1. AlGaIn4N6 (Cm), uniaxial strain ∥ [100]: -2.4%: HSE06@PBE calculated electronic band gap 1.57 eV
2. MnPSe3 (R-3), at 2 GPa: rSCAN maximum atom-resolved spin moment 4.202 μB; vs experiment: MnPSe3 (R-3) at ambient pressure: ordered moment = 4.74 μB (for Mn, 4.2 K, neutron powder diffraction)
3. NbFeO2Se2 (P2/m), ferromagnetically ordered: rev-vdW-DF2 electronic DOS in a window of about ±0.4 eV centered on the Fermi energy 0.613 states/eV per atom, near-EF spin polarization -30.81 %, maximum atom-resolved spin moment 2.857 μB
4. ordered W0.5Mo0.5 (Cmmm), uniaxial strain ∥ [001]: -1.6%: AM05 electronic DOS in a window of about ±0.2 eV centered on the Fermi energy 0.528 states/eV per atom, mean magnitude of the group velocity on the Fermi surface 7.839 10⁵ m/s, strain energy per atom 4.547 meV/atom, uniaxial stress (+ tensile, − compressive) -5.970 GPa
5. Nb4CN3 (Cmmm), shear strain of +1.5% between the [001] and [100] directions: DFT-PBEsol electronic DOS in a window of about ±0.2 eV centered on the Fermi energy 0.398 states/eV per atom
6. Co4B3 (C2/c), uniaxial strain ∥ [100]: +0.5%: DFT-PBEsol average volume per atom 8.0 A^3/atom
7. Ta2TiCN2 (P-3m1): PET-OMat-S (machine-learned potential) lowest ω_opt(Γ) (< 0 if imaginary) 86.03 cm^-1
8. ZrAl2SrO6 (I-42m): DFT-r2SCAN ρ 5.383 g/cm³, avg. NN distance rNN 1.979 Å, lattice parameter along the a axis 5.203 Å, lattice parameter c 7.494 Å, mean bond length between the Zr site and its 4 nearest neighbours 2.130 Å
9. AlZnScO4 (R3m), -1% (0001) biaxial strain: MACE-MPA-0 (machine-learned potential) lowest ω_opt(Γ) (< 0 if imaginary) 104.8 cm^-1
10. Ga2InScO6 (R3): MACE-MPA-0 (machine-learned potential) B0 176 GPa
11. antiperovskite ZnNi3N: SevenNet-0 (machine-learned potential) formation energy -0.16 eV per atom
12. GaAl2N3 (Cm), Cm order with 44% unlike pairs: DFT-PBE calculated lowest direct band-gap energy E_dir 3.140 eV; vs experiment: GaAl2N3 (alloy, P63mc): band gap = 4.87 eV (film, optical transmittance and reflectance)